At the r2SCAN level, neutral Xe at an interstitial site (Xe_i) in CsAgSnCl6 (P312) (27-atom host supercell, chemical potentials taken from the elemental phases) shows a formation energy of 0.47 eV.
At the rVV10 level, a substitutional Zn impurity at the Hg site (ZnHg) in CdHg2S3 (C2) (substitution level 1/8) shows a substitution energy of -0.82 eV.
According to r2SCAN+SOC, a substitutional Y impurity at the Ag site (YAg) in phi-AgIn2 (I4/mcm) (dopant: Y, 25%) has a density of states within about 0.4 eV of the Fermi level of 0.399 states/eV per atom.
At the PBEsol level, a (0001)-cut slab of Fe (≈8-Å-thick layer) shows a density of states within about 0.2 eV of the Fermi level of 1.476 states/eV per atom, a spin polarisation near the Fermi level of 7.03 % and a largest spin moment on one atom of 1.295 μB.
At the SCAN+rVV10 level, BaGe7P12 (R-3) (remark: doubtful: it includes the strain energy of another functional's geometry) shows a formation energy of -0.21 eV per atom.
According to HSE06, a neutral Nb-on-Sb antisite (NbSb) in ordered Ge0.5Si0.5NbSb (P-4m2) (24-atom host supercell, chemical potentials taken from the elemental phases) (remark: doubtful: it includes the strain energy of another functional's geometry) has a formation energy of 2.60 eV.
At the r2SCAN level, a neutral Zr-on-Ni antisite (ZrNi) in Zr3PtNi2Zn3 (P31m) (27 atoms per supercell) shows a density of states within about 0.4 eV of the Fermi level of 0.648 states/eV per atom.
According to HISS+SOC, IrF3 (11-20) (R-3c) (t_film = 12.4 Å) has an ionization energy of 8.47 eV.
At the r2SCAN level, a substitutional W impurity at the Mo site (WMo) in TaNbMoCr (F-43m) (substitution level 1/8) shows a substitution energy of 0.22 eV.
According to HSE06, a neutral O interstitial in MgCd2Zn5O8 (Pm) (32-atom cell) has a largest shift of a host atom of 0.943 Å.
According to PBEsol, Zr2PtGa2 (100) (P4/mbm) (t_film = 16.2 Å) has a density of states within about 0.2 eV of the Fermi level of 0.597 states/eV per atom.
According to MACE-MPA-0 (machine-learned potential), Ni4CuAl5 (P4/mmm) has a bulk modulus of 162 GPa.
According to PBEsol, Hf2CuGa2 (100) (P4/mbm) (t_film = 6.3 Å) (remark: doubtful) has a density of states within about 0.2 eV of the Fermi level of 0.794 states/eV per atom.
According to optPBE-vdW, Fr4RbBr5 (001) (Immm) (t_film = 12.8 Å) has an ionization energy of 5.47 eV.
At the HSE06 level, a substitutional Zr impurity at the Nb site (ZrNb) in Nb3S4 (P63/m) (substitution level 1/12) shows a density of states within about 0.4 eV of the Fermi level of 0.210 states/eV per atom.
At the r2SCAN level, the neutral Al vacancy (VAl) (6-fold site) in Ir2Al3 (P-3m1) (45 atoms per supercell) shows a density of states within about 0.4 eV of the Fermi level of 0.460 states/eV per atom.
At the r2SCAN+D3(BJ) level, the (100) surface of Na2TlPO4 (I-42m) (11.2 Å film) shows a surface energy of 0.71 J/m².
According to r2SCAN, BaZn2 (110) (Imma) (t_film = 4.2 Å) (remark: doubtful: it includes the strain energy of another functional's geometry) has a surface energy of 0.54 J/m².
At the HSE06 level, MgPt6Sn (P4/mmm) shows a density of states within about 0.4 eV of the Fermi level of 0.500 states/eV per atom.
At the r2SCAN level, a substitutional Cu impurity at the Zn site (CuZn) in defect chalcopyrite ZnGa2Se4 (substitution level 1/5) shows a lattice constant a of 5.567 Å, a lattice constant c of 10.87 Å, a mean distance from the doped site to its 4 nearest neighbours of 2.408 Å and a change in volume per atom of -0.607 %.
At the r2SCAN level, a substitutional S impurity at the As site (SAs) (site 2 of 2) in Ga7PAs2Sb4 (Imm2) (substitution level 1/4) shows a lattice constant a of 4.231 Å, a lattice constant b of 4.199 Å, a lattice constant c of 40.52 Å, a mean distance from the doped site to its 4 nearest neighbours of 2.496 Å and a change in volume per atom of -0.028 %.
According to HSE06+D3(BJ), orthorhombic CuGeO3 (Pmma) (remark: not the ground state) has a calculated widest gap near the Fermi level of 3.346 eV, a calculated gap between filled and empty levels of 3.346 eV and a largest spin moment on one atom of 0.775 μB. In experiments on it, the optical gap is 3.5 eV (roughly, at an unstated temperature, from the absorption edge).
According to r2SCAN+rVV10, a sheet of CoC4N2H8O4 (C2/m) (2 layers) has a cleavage energy of 0.48 J/m².
At the r2SCAN level, HfTaNi6 (P-6m2) shows a density of states within about 0.4 eV of the Fermi level of 0.435 states/eV per atom.
At the HSE06 level, a neutral Se vacancy (next to 3 Cu and 1 Si) in Cu2SiSe3 (Imm2) (30-atom cell) shows a density of states within about 0.4 eV of the Fermi level of 0.012 states/eV per atom.
According to r2SCAN, Ti substituting for Cr (14-fold site) in Cr (Pm-3n) (1 in 32) has a density of states within about 0.4 eV of the Fermi level of 0.714 states/eV per atom.
At the PBEsol level, LaNbMnGe2 (100) (I-4m2) (t_film = 8.1 Å) shows a work function of 3.81 eV.
At the r2SCAN level, IrCo5Al6 (010) (Cmmm) (t_film = 12.1 Å) shows a mean distance to the nearest neighbour of 2.428 Å, a distance between the film's outermost nuclei of 10.36 Å and a shortest distance between two atoms of 2.364 Å.
At the HSE12s level, Pt5Cu (100) (C2/m) (t_film = 11.6 Å) shows a density of states within about 0.2 eV of the Fermi level of 0.733 states/eV per atom.
According to HSE06, ScSbSe (110) (P4/nmm) (t_film = 5.4 Å) (remark: doubtful: it includes the strain energy of another functional's geometry) has a surface energy of 0.43 J/m².
According to r2SCAN, Pb6SSe5 (C2/m) has a formation energy of -0.68 eV per atom.
At the HSE06 level, InGa5AsSb5 (P3m1) shows a calculated gap between filled and empty levels of 0.038 eV.